{"compound": "Rb2CoBr4", "space_group": "P21/m", "method": "r2SCAN+U", "volume per atom [Å³ per atom]": 36.0, "measured": "Rb2CoBr4 (Pnma): volume 35.46 Å³/atom (293 K, diffraction)"}
{"compound": "rhombohedral La2NiMnO6", "method": "r2SCAN+rVV10", "largest site-resolved magnetic moment [Bohr magnetons]": 2.62, "saturation magnetic polarisation Js [T]": 0.51, "energy by which FM order is favored over the best competing order [meV per magnetic atom]": 27.9, "measured": "La2NiMnO6 (P21/c): saturation moment per atom 0.424 μB (polycrystal, magnetisation at 5 K and 5 T); La2NiMnO6 (double perovskite): ordered moment 3 μB (ceramic, for Mn, neutron diffraction)"}
{"compound": "wurtzite MnO", "system": "start: HSE06", "method": "G₀W₀@HSE06", "bandgap from single-shot GW on top of HSE06 [eV]": 2.60, "minimum direct quasiparticle gap within a single spin channel (G_0W_0, HSE06 starting point) [eV]": 2.64, "CBM exchange splitting (G0W0, HSE06 starting point) [eV]": 0.00, "valence band edge spin splitting (HSE06+G0W0) [eV]": 0.00, "measured": "MnO (manganosite, Fm-3m): band gap 3.6 eV"}
{"compound": "Cs7Ag3Sn4", "space_group": "P-43m", "method": "GGA-PBE", "heat of formation [eV per atom]": -0.05}
{"compound": "BeV2N4", "space_group": "I-4", "system": "no spin", "method": "r²SCAN", "volume per atom [Å³ per atom]": 11.0}
{"compound": "TaVB4", "space_group": "P6/mmm", "method": "r²SCAN", "shear modulus [GPa]": 236, "modulus of elasticity in tension [GPa]": 563}
{"compound": "CoO(OH)", "space_group": "Pmn21", "method": "r²SCAN", "computed direct band gap [eV]": 1.47}
{"compound": "KY2CuSe4", "space_group": "Cmcm", "method": "HSE", "volume per atom [Å³ per atom]": 25.8}
{"compound": "Rb2PbF6", "space_group": "Fm-3m", "method": "DD-r2SCANH with spin-orbit coupling", "Eg^dir − Eg (DD-r2SCANH) [eV]": 0.00}
{"compound": "L21 MgNi2Sb", "method": "GGA-PBE", "shear modulus [GPa]": 38, "modulus of elasticity in tension [GPa]": 103}
{"compound": "MgB2O4", "space_group": "P21/c", "method": "PBE0", "volume per atom [Å³ per atom]": 9.4}
{"compound": "LaCrF6", "space_group": "R-3m", "method": "r2SCAN+U", "ρ [g/cm^3]": 5.20, "formation energy ΔEcp relative to the most competing phases [meV per atom]": 53}